- InAlNSb [P3m1], -1% uniaxial strain along [0001]: PBE volume 22.1 A^3/atom
- 21R-SiC, ε_biax = +2% in the (0001) plane, all other strains zero: RPBE m_e* 0.43 mₑ [measured: unstrained SiC (phase not stated): electron mass 0.6 m_e (mean value)]
- TaSnS4, sheet: LDA (remark: doubtful: it includes the strain energy of another functional's geometry) enthalpy of formation -0.76 eV per atom
- Ti2Nb3N5 [C2/m], uniaxial [100] strain of -1%: PBEsol DOS near E_F (about ±0.2 eV) 0.429 states/eV per atom, strain energy per atom 1.023 meV per atom, uniaxial stress (tension positive) -3.096 GPa
- W3MoS3Se5 [P3m1]: HSE06@PBE computed VBM–CBM gap 0.83 eV
- CdAl5 [P2/m]: PBE (remark: doubtful: the k-mesh, or the interpolation on it, may be too coarse) DOS near E_F (about ±0.2 eV) 0.387 states/eV per atom
- CdSiO3 [R32]: HSE06@PBE computed direct band gap 3.657 eV [measured: CdSiO3 (P21/c): band gap 5.1 eV (powder, 10 K, synchrotron UV-VUV luminescence excitation edge)]
- Ag3In3SnSb [Pmm2], uniaxial [010] strain of -2.4%: vdW-DF-cx DOS near E_F (about ±0.2 eV) 0.357 states/eV per atom
- K4HgP2 [R-3m]: PBEsol m_e* 0.29 mₑ
- TlAu3S2 [C2/m]: r2SCAN volume 25.5 A^3/atom
- Zn3Bi2 [Pn-3m]: r2SCAN DOS near E_F (about ±0.2 eV) 0.223 states/eV per atom
- CdHgH2F2 [Cmmm]: PBE+D3(BJ) DOS near E_F (about ±0.2 eV) 0.116 states/eV per atom
- rock-salt PbSe [Fm-3m]: MS2 volume 28.7 A^3/atom [measured: volume 28.71 Å³/atom (diffraction)]
- BaCaSn2O6 [Amm2]: PBEsol enthalpy of formation -2.27 eV per atom
- ZrSi5N8 [R-3m]: HSE06 computed direct band gap 2.911 eV
- CoNi2Cu2 [R-3m]: PBEsol enthalpy of formation 0.01 eV per atom
- MgAl3B8 [Pmmm]: PBEsol (remark: doubtful) DOS near E_F (about ±0.4 eV) 0.105 states/eV per atom
- CaZnAsI [Pmm2]: PBE+SOC enthalpy of formation -0.76 eV per atom
- ZrTe2, two-dimensional (2D) nanosheet, isotropic in-plane strain of +6%: r2SCAN E_vac − E_CBM 4.89 eV
- PtAl [R-3m]: r2SCAN DOS near E_F (about ±0.2 eV) 0.245 states/eV per atom, mean carrier speed at the Fermi energy 10.46 10⁵ m/s
- MoS2, sheet, +4% biaxial strain in its plane: MACE-MPA-0+D3(BJ) (machine-learned potential) (remark: without LO-TO splitting) maximum zone-center phonon frequency (no LO-TO splitting) 421 1/cm
- half-Heusler YPdBi: PBE enthalpy of formation -0.96 eV per atom
- HgZnSTe [R3m]: Stillinger-Weber (force field) (remark: without LO-TO splitting) maximum zone-center phonon frequency (no LO-TO splitting) 406 1/cm
- eta-Cu2In [P63/mmc]: PBEsol (remark: doubtful: it includes the strain energy of another functional's geometry) enthalpy of formation 0.09 eV per atom [measured: formation enthalpy -24 kJ/mol, or -0.0829 eV/atom (η)]